Q: What does MACE-MPA-0+D3(BJ) (machine-learned potential) give for orthorhombic VCu3Se2S2 (Cmm2)?
A: The mean atomic volume is 19.7 Å³ per atom.

Q: What does r²SCAN+SOC give for tetragonal GaAu2BaSi (P4/nmm)?
A: The N(E) within ~0.2 eV of EF is 0.422 states/eV per atom.

Q: What does GGA-PBEsol give for a (100) slab of tetragonal In3Ru (P4_2/mnm) (10.5 Å film)?
A: The computed VBM–CBM gap is 0.00 eV.

Task: estimate the rMS-RPBEl result for LiBS2 (I-42d).
Answer: conduction-band effective mass 0.43 m_e

Q: What does HSE give for a film, in (110) orientation, of NiV (about 9 Å thick ({100} on the underlying cubic axes), with Pd for the outermost Ni)?
A: The work function is 4.62 eV.

Q: What does vdW-DF3-opt1 give for Ca substituting for Nb in C15 NbCo2 (Fd-3m) (1 in 8)?
A: The N(E) within ~0.4 eV of EF is 1.442 states/eV per atom.

Experiment gives TaIr (Pmma) a volume of 15.47 Å³/atom (diffraction).
Q: What does GGA-PBEsol give for TaIr (Pmma)?
A: The mean atomic volume is 15.6 Å³ per atom.

Task: estimate the r²SCAN result for monoclinic Rh4Co3FeAs8 (Cm).
Answer: formation enthalpy -0.30 eV atom⁻¹

Q: What does r²SCAN give for Lu substituting for Mg in MgMoN2 (P63/mmc) (1 in 8) (remark: doubtful)?
A: The substitution energy is 0.27 eV.

Q: What does HISS give for a (11-20) slab of trigonal NiSrTeO6 (P312) (5.0 Å film)?
A: The computed VBM–CBM gap is 4.11 eV.

Task: estimate the GGA-PBEsol result for orthorhombic BiLaO3 (Pnma).
Answer: conduction-band effective mass 0.93 m_e

Q: What does EV93 give for triclinic Al2AuAgSTe3 (P1)?
A: The directionally averaged hole effective mass (harmonic mean) is 0.297 m_e.

Task: estimate the LDA result for an isolated sheet of hexagonal ordered GaTe0.5S0.5 (P6_3mc) (2 layers).
Answer: cleaving energy 0.17 J/m2

Q: What does rVV10 give for a neutral F vacancy in Li2WF6 (P-31m) (27-atom cell, from the pure elements) (remark: doubtful: it includes the strain energy of another functional's geometry)?
A: The formation energy E_f is 5.98 eV.

Task: estimate the GGA-PBEsol result for monoclinic Bi2Cd3ZnNa2K2Sb2 (Cm).
Answer: mean atomic volume 29.7 Å³ per atom

Q: What does HSE give for tetragonal TlFe2S2 (I4/mmm)?
A: The N(E) within ~0.2 eV of EF is 0.203 states/eV per atom.

Task: estimate the HSE result for Na substituting for Zn (site 2 of 8) in ZnS (P3m1) (1 in 24) (remark: doubtful: the run may have ended in a false, metastable or unconverged electronic or spin state).
Answer: computed energy of the lowest unoccupied state relative to the highest occupied state 0.000 eV, total magnetization of the cell 0.000 Bohr magnetons and maximum spin magnetic moment on a single atom 0.000 Bohr magnetons

Q: What does r²SCAN give for monoclinic CoSr3C3PN2 (Pm)?
A: The conduction-band effective mass is 1.10 m_e.

Task: estimate the GGA-PBEsol result for a (010) slab of orthorhombic Ti2HfN2 (Immm) (8.2 Å film).
Answer: N(E) within ~0.2 eV of EF 0.541 states/eV per atom

Task: estimate the GGA-PBEsol result for a (110) slab of monoclinic CdPb2SeTe2 (C2/m) (4.2 Å film).
Answer: ionisation energy 4.82 eV

Task: estimate the r²SCAN result for Mg2Pd4AuBi (R-3m).
Answer: N(E) within ~0.2 eV of EF 0.361 states/eV per atom

Experimentally, undoped Lu2Si2O7 (C2/m) has an optical gap of 7.15 eV (10 K, exciton peak in synchrotron VUV luminescence excitation).
Q: What does GGA-PBEsol give for a Sc atom occupying a Lu lattice site in beta-Lu2Si2O7 (25% Sc)?
A: The computed largest eigenvalue gap in the neighborhood of the Fermi level is 4.728 eV and the computed energy of the lowest unoccupied state relative to the highest occupied state is 4.728 eV.

Q: What does HSE give for a (110) slab of cubic ZnAu2Mn (Fm-3m) (6.6 Å film) (remark: doubtful)?
A: The work function is 4.48 eV.

Q: What does r²SCAN+SOC give for tetragonal GaPd4Y5 (P4/mmm)?
A: The N(E) within ~0.2 eV of EF is 0.545 states/eV per atom.